| Compound | Space group | Case | Method | Cell volume per atom [Å3/atom] | observed |
|---|---|---|---|---|---|
| wurtzite GaN | P63mc | +1.5% biaxial strain in the (11-20) plane | Tersoff (force field) | 11.6 | unstrained GaN (P63mc): volume = 11.52 Å³/atom (diffraction) |
| Fe2BaS4 | P6322 | - | PBEsol | 24.6 | - |